Within r2SCAN meta-GGA, barium zirconium oxide (BaZrO3) (space group No. 140) (+3% biaxial strain in the (001) plane) (remark: without LO-TO splitting) is found to have a highest Γ-point phonon frequency of 507 1/cm. In the lab, unstrained BaZrO3 (cubic perovskite, Pm-3m) shows a highest zone-centre phonon of 516 cm⁻¹ (single crystal, infrared reflectivity with Kramers-Kronig analysis).